Experimentally, unstrained PbS0.5Se0.5 (alloy, Fm-3m) has a band gap of 0.33 eV (300 K). At the hybrid DFT (HSE06) level, tetragonal Pb₂SSe in P4/nmm, tetragonal (-0.75% biaxial strain parallel to (001)) shows a theoretical smallest direct gap of 0.781 eV.
At the r²SCAN+D3(BJ) level, tetragonal Ge₅SiN₈ in I4̄, tetragonal (+2.4% biaxial strain parallel to (001)) shows a theoretical smallest direct gap of 2.563 eV.
At the GW (G0W0 from PBE) level, hexagonal B₂NAs in P6̄m2, hexagonal shows a theoretical smallest direct gap of 0.744 eV.
According to MS2, LaYTaNbO8 in P2 has a theoretical smallest direct gap of 4.037 eV.